[PBEsol+D3(BJ)-ATM] UZnGa (P6_3/mmc): ΔHf = -0.04 eV/atom
[MS-PBEl] TaNi3AlGa (P4mm): cell volume per atom = 12.5 A^3/atom
[DFT-PBEsol] tetragonal SrMoO4, under 16 GPa: cell volume per atom = 12.3 A^3/atom [experimental value: SrMoO4 (I41/a) at ambient pressure: volume 14.71 Å³/atom (diffraction)]
[DFT-HSE06] V6MnCo (Cmmm), biaxially strained by +1.5% in the (010) plane: cell volume per atom = 12.3 A^3/atom
[DFT-r2SCAN] Ru2NiCu5 (C2/m): cell volume per atom = 12.1 A^3/atom
[SCAN+rVV10] Cs2LaYO4 (P2/m): cell volume per atom = 19.6 A^3/atom
[DFT-PBEsol] ScYAl2N4 (Cmmm), under 6 GPa: cell volume per atom = 10.6 A^3/atom
[DFT-HSE06] MnWB (P4/mbm) (remark: doubtful): ΔHf = -0.09 eV/atom
[DD-r2SCANH] MgGa2Se2S2 (C2): computed lowest direct band-gap energy E_dir = 3.078 eV
[rVV10] C6N6S3 (P2_1), under 2 GPa: conduction-band effective mass = 1.14 mₑ
[r2SCAN+rVV10] W2Mo2Se3Te5 (Cm), under 8 GPa: unit-cell edge length a = 26.46 Å, cell parameter along the b axis = 3.362 Å, lattice parameter c = 5.818 Å, ρ_calc = 9.435 g/cm^3, mean NN distance = 2.584 Å, minimum distance from Mo to its nearest neighbors = 2.521 Å
[DFT-r2SCAN] K2Ge2Se5 (P21/c) (remark: doubtful): hole effective mass mh* harmonically averaged over directions = 2.654 mₑ